Computed values

compound	symmetry	theory	remark	result	observed
LiCrS$_2$	C2/m, #12	PBEsol	-	mean atomic volume 15.0 Å³/atom	LiCrS2 (P-3m1): volume = 15.57 Å³/atom (diffraction)
SnMoSe3Te	Pm	r2SCAN+rVV10	-	enthalpy of formation -0.23 eV atom⁻¹	-
AgGaSe2	Ibam	PBEsol	doubtful	average electron effective mass 0.38 m_e	-
V$_3$Rh$_2$Pt	P4/mmm, #123	AM05	-	enthalpy of formation -0.44 eV atom⁻¹	-